Q: What does PW91 give for L10 FeNi [P4/mmm]?
A: The atomic volume is 11 Å³ per atom.
When it is measured, the volume is 11.49 Å³/atom (diffraction).

Task: estimate the LDA result for berlinite AlPO₄ (+2% (0001) biaxial strain).
Answer: electron effective mass 0.53 m_0

Task: estimate the PBEsol result for Hf₂N₂O [I4/mmm] (remark: doubtful).
Answer: atomic volume 17 Å³ per atom

Q: What does PBE give for HoNiSi (holmium nickel silicide) [Pnma]?
A: The enthalpy of formation is -0.8 eV per atom.

Task: estimate the r²SCAN result for ZrCo6Ge3Si3 [P-6m2].
Answer: atomic volume 12 Å³ per atom

Task: estimate the PET-MAD-S 1.6 (machine-learned potential) result for CaI2 [Pnnm].
Answer: atomic volume 41 Å³ per atom

Task: estimate the BLYP result for a sheet of VSSe.
Answer: net magnetization 0.3 μB per atom

Task: estimate the LDA result for Mn6RuPd [P-6m2] (+0.75% biaxial strain in the (0001) plane).
Answer: density of states within about 0.2 eV of the Fermi energy 1.096 states/eV per atom

Task: estimate the GFN1-xTB (tight binding) result for GeSi₇ [Cm] (external pressure of 0.5 GPa).
Answer: atomic volume 22 Å³ per atom

Task: estimate the PBE result for RbAlHf₂S₅O [Amm2].
Answer: cell length a 4.952 Å, b 9.159 Å, unit cell dimension c 10.24 Å, theoretical density 4.617 g/cm3 and nearest-neighbor distance averaged over all atoms 2.313 Å

Q: What does PBE give for HfZr3N4 [Pm-3m]?
A: The density of states within about 0.2 eV of the Fermi energy is 0.328 states/eV per atom.

Task: estimate the GFN1-xTB (tight binding) result for GeSi₅ [P3m1] (ε_biax = +2% in the (0001) plane, all other strains zero).
Answer: calculated minimum direct band gap 0.789 eV

Q: What does PBEsol give for B₂CS [P3m1]?
A: The electron effective mass is 0.96 m_0.

Task: estimate the HSE06@PBE result for a sheet of W₂MoS₅Se (uniaxial ε = -1% along the shortest lattice translation) (remark: doubtful).
Answer: electron affinity χ 3.6 eV

Q: What does PBEsol give for Pb₂ZrTiO₆ (lead zirconium titanium oxide) [Amm2] (uniaxial [100] strain of -2%)?
A: The ΔE vs. the undeformed cell is 2.572 meV/atom and the uniaxial stress σ (positive in tension) is -2.944 GPa.

Q: What does MACE-MPA-0 (machine-learned potential) give for Zr4MoN5 [R-3m]?
A: The bulk elastic modulus is 238 GPa.

Q: What does PBEsol give for Sn₆SiO₈ [P6₃mc] (-1.6% (0001) biaxial strain) (remark: doubtful)?
A: The hole eff. mass (directional harmonic avg.) is 1.141 m_0.

Task: estimate the LDA result for a sheet of MnPTe₃ (both in-plane lattice constants changed by +1.5%).
Answer: density of states within about 0.2 eV of the Fermi energy 0.898 states/eV per atom, spin polarization around the Fermi energy -51.86 %, largest atomic spin magnetic moment 1.611 Bohr magnetons and mean in-plane stress (σ_xx + σ_yy)/2 (negative in compression) 1.218 N/m

Task: estimate the BLYP result for Mg₅CuO₆ (magnesium copper oxide) [Cmmm].
Answer: density of states within about 0.4 eV of the Fermi energy 0.180 states/eV per atom and largest atomic spin magnetic moment 0.000 Bohr magnetons

Q: What does PBE+D3(BJ) give for Bi₃SbSeTe₅ [Cm] (-1% (100) biaxial strain)?
A: The atomic volume is 32 Å³ per atom.

Task: estimate the LDA result for WMoSe₂Te₂ [P6̄m2] (remark: doubtful).
Answer: hole eff. mass (directional harmonic avg.) 0.984 m_0

Task: estimate the PBE result for a sheet of BiSbTe₃.
Answer: calculated minimum direct band gap 1.044 eV

Task: estimate the HSE06@PBE result for NaSrP (sodium strontium phosphide) [P6̄2m] (-0.5% (0001) biaxial strain).
Answer: calculated minimum direct band gap 2.050 eV

Q: What does r²SCAN give for Sn2SiGeS4Se4 [C2]?
A: The atomic volume is 28 Å³ per atom.

Q: What does PBE give for PrSbTe [P4/nmm]?
A: The net magnetization is 0.6 μB per atom.

Task: estimate the r²SCAN+rVV10 result for Zr₂SSe₂Te [Cm] (remark: doubtful).
Answer: density of states within about 0.2 eV of the Fermi energy 0.078 states/eV per atom

Task: estimate the GLLB-SC result for Li₈HfO₆ (lithium hafnium oxide) [R3̄] (uniaxial [0001] strain of +1%).
Answer: calculated minimum direct band gap 8.840 eV

Task: estimate the PBEsol result for KLiH2S2 [P-4m2] (at 8 GPa).
Answer: atomic volume 14 Å³ per atom

Q: What does PBEsol give for IrCuAl2 [P4/mmm] (at 4 GPa)?
A: The relative change in volume ΔV/V_0 is -2.095 %.

Task: estimate the rSCAN result for LiPb₂ReO₆ (lithium lead rhenium oxide) [Fm3̄m] (remark: doubtful).
Answer: lowest q = 0 optical phonon frequency ν_opt (minus sign if imaginary) -150.2 cm⁻¹

Q: What does PBEsol give for Ge₂SbGaTe₅ [P3m1] (+0.8% (0001) biaxial strain)?
A: The calculated E_gap is 0.0 eV.

Q: What does rev-vdW-DF2 give for Ge₂Ga₂Te₅ [P3̄m1] (ε_biax = +3% in the (0001) plane, all other strains zero) (remark: doubtful)?
A: The ΔE vs. the undeformed cell is 13.93 meV/atom.